| Formula | Space group | Case | Theory | Remark | Calculated smallest direct gap [eV] | measured |
|---|---|---|---|---|---|---|
| CdZnSeTe | R3m | uniaxially strained by +1.5% along [1-100], zero transverse strain | HSE06@PBE | - | 1.454 | - |
| GeSi2O6 | C2 | under biaxial strain of -0.5% in the (001) plane | HSE06@PBE | - | 6.693 | - |
| ordered Mg0.5Zn0.5O | P-4m2 | under biaxial strain of -3% in the (001) plane | DFT (PBE) | - | 2.082 | Mg0.5Zn0.5O (alloy, P63mc): band gap = 4.5 eV (film) |
| tetragonal perovskite barium titanate | - | - | GW (G0W0 from PBE) | - | 3.729 | smallest direct gap = 3.05 eV (298 K, optical absorption) |
| rutile germanium dioxide | - | uniaxial [001] strain of -1.5% | DFT (PBE) | doubtful | 1.550 | unstrained GeO2 (rutile, P42/mnm): optical gap = 5.35 eV (direct-allowed transition) |
| GaB3N4 | Imm2 | at 3 GPa | GFN1-xTB (tight binding) | - | 1.359 | - |
| Ga3PAs2 | Pmm2 | under biaxial strain of +3% in the (100) plane | HSE06@PBE | - | 1.090 | - |
| NaAgCl2 | P4/mmm | (110) biaxial strain, ε_∥ = +2.4%, ε_⊥ = 0 | GW (G0W0 from PBE) | - | 5.200 | - |